DFT results

1. ordered Sn0.125Si0.1875Ge0.6875 (Pm): DFT (PBEsol) computed bandgap 0.00 eV
2. SmCd (Pm-3m), (110) surface, 5.5 Å film: SevenNet-l3i5 (machine-learned potential) surface energy σ 0.47 J m-2
3. Pb2Si3C5 (C2), (100)-oriented surface, film thickness 7.5 Å: PET-OMat-S (machine-learned potential) surface energy σ 1.28 J m-2
4. gamma-InSe (R3m), sheet, 1 layer: PBE+D3(BJ) energy of cleavage 0.31 J m-2
5. CdZnSn2O6 (R3): HSE06@PBE computed width of the largest electronic gap close to EF 2.910 eV, computed energy gap between occupied and unoccupied states 2.910 eV
6. Cr3Si-type Mo3Si, neutral silicon vacancy, 32-atom supercell: DFT (r2SCAN) electronic DOS in a window of about ±0.4 eV centered on the Fermi energy 0.440 states/eV per atom
7. Fe (Fm-3m), (111)-oriented surface, film thickness 9.8 Å: WC (remark: doubtful) work function Φ 5.28 eV [measured: Fe (Im-3m): work function = 4.81 eV ((111) face)]
8. rock-salt AgCl (Fm-3m), (110) surface, 21.2 Å film: DFT (PBEsol) nearest-neighbor distance averaged over all atoms 2.682 Å, film thickness measured between the outermost atomic centers 19.36 Å, minimum interatomic distance 2.610 Å